{"compound": "tetragonal SnHfO4 (110)", "space_group": "I41md", "system": "film thickness 9.7 Å", "method": "DFT-r2SCAN", "valence band maximum below the vacuum level [eV]": 8.15}
{"compound": "trigonal ZrMoS3Te", "space_group": "P3m1", "system": "Hf dopant on a Zr site (Hf(Zr)), site fraction 1/4", "method": "PBE+D3(BJ)", "cell length a [Å]": 3.321, "lattice parameter c [Å]": 12.82, "mean dopant-site bond length (CN = 3) [Å]": 2.444, "relative change in mean atomic volume [%]": 0.011}
{"compound": "In2BrCl", "system": "2D sheet", "method": "DFT-PBEsol", "cell length a [Å]": 4.385, "⟨d_NN⟩ [Å]": 2.878, "geometric thickness (center to center of the outermost atoms) [Å]": 3.463, "average distance from Cl to its 5 nearest neighbors [Å]": 3.098, "average distance from Br to its 5 nearest neighbors [Å]": 3.102}
{"compound": "trigonal CsRbZrF6", "space_group": "P-3m1", "method": "PET-MAD-S 1.6 (machine-learned potential)", "volume [Å³ per atom]": 18.5}
{"compound": "trigonal Cd2ZnSeTe2", "space_group": "P3m1", "system": "neutral Te vacancy (V(Te)) (next to 1 Cd and 3 Zn), 24-atom supercell, referenced to the pure elements", "method": "DFT-PBEsol", "defect formation energy [eV]": 2.83}
{"compound": "monoclinic GaAl5 (100)", "space_group": "C2/m", "system": "film thickness 6.0 Å", "method": "DFT-r2SCAN", "remark": "doubtful: it includes the strain energy of another functional's geometry", "γ_surf [J/m^2]": 1.08}
{"compound": "CsCl", "system": "thin (110)-oriented layer, around 14 angstroms thick, outermost chlorine swapped out for bromine", "method": "PBE0+D3(BJ)-ATM", "valence band maximum below the vacuum level [eV]": 6.38}
{"compound": "SiS2", "system": "(110) film, about 14 Å thick, with Te for the outermost S", "method": "DFT-HSE06", "valence band maximum below the vacuum level [eV]": 6.39}
{"compound": "cubic Y2Zr2O7", "space_group": "Fd-3m", "experiment": "Y2Zr2O7 (Fm-3m): formation enthalpy = -985.18 kcal/mol (298 K)", "method": "DFT-PBE", "ΔE_f [eV/atom]": -3.48}
{"compound": "trigonal In2NP (11-20)", "space_group": "P3m1", "system": "film thickness 7.8 Å", "method": "r2SCAN+D3(BJ)", "remark": "doubtful: it includes the strain energy of another functional's geometry", "γ_surf [J/m^2]": 0.63}
{"compound": "NbC", "space_group": "F-43m", "system": "(110) surface, 10.3 Å film", "experiment": "bulk NbC (phase not stated): band gap = 0 eV (a metal, no gap)", "method": "DFT-PBE", "theoretical energy band gap [eV]": 0.00}
{"compound": "orthorhombic MgH2", "space_group": "Imma", "method": "DFT-PBE", "theoretical widest band gap in the vicinity of the Fermi level [eV]": 3.123, "theoretical E_LUMO − E_HOMO [eV]": 3.123}
{"compound": "cubic AlGa3Sb4", "space_group": "P-43m", "method": "DFT-PBE", "cell length a [Å]": 6.210}
{"compound": "orthorhombic CoNi2Si6 (100)", "space_group": "Immm", "system": "film thickness 5.6 Å", "method": "DFT-r2SCAN", "work function Φ [eV]": 4.97}
{"compound": "In2Sn", "system": "(001) film, about 7 Å thick ({110} on the underlying tetragonal axes)", "method": "revPBE", "work function Φ [eV]": 3.88}
{"compound": "trigonal Ga2AlPAs2 (11-20)", "space_group": "P3m1", "system": "film thickness 4.0 Å", "method": "PBE+D3(BJ)", "conduction band minimum below the vacuum level [eV]": 3.68}
{"compound": "triclinic GaGe17Si6", "space_group": "P1", "method": "GFN1-xTB (tight binding)", "theoretical E_LUMO − E_HOMO [eV]": 0.000}
{"compound": "low quartz (SiO2)", "system": "(0001) surface plane, film thickness 7.3 Å", "experiment": "SiO2 (quartz, P3121): mean surface energy = 0.78 J/m² (powder)", "method": "rSCAN", "remark": "doubtful: it includes the strain energy of another functional's geometry", "γ_surf [J/m^2]": 2.57}
{"compound": "ZnSnSb2", "space_group": "I-42d", "method": "DFT-PBEsol", "volume [Å³ per atom]": 31.1}
{"compound": "tetragonal BiCuSeO (100)", "space_group": "P4/nmm", "system": "film thickness 4.0 Å", "method": "RPBE", "theoretical E_g^dir [eV]": 0.535}
{"compound": "alpha-CuAlCl4", "experiment": "a = 5.441, c = 10.113 Å (single crystal, single-crystal X-ray diffraction)", "method": "DFT-r2SCAN", "cell length a [Å]": 5.404, "lattice parameter c [Å]": 10.02}
{"compound": "triclinic Te4Se5", "space_group": "P1", "method": "DFT-PBE", "remark": "doubtful: the cell and its end members may not have kept one structure", "ΔE_mix vs. P3121 Te and P3121 Se [meV/atom]": -12.54}
{"compound": "hexagonal InGaTe2", "space_group": "P-6m2", "method": "PBE+D3(BJ)", "cell length a [Å]": 4.190, "lattice parameter c [Å]": 17.00}
{"compound": "Pb6Te2SSe3", "space_group": "Cm", "method": "DFT-PBE", "remark": "doubtful", "CBM effective mass [m0]": 0.20}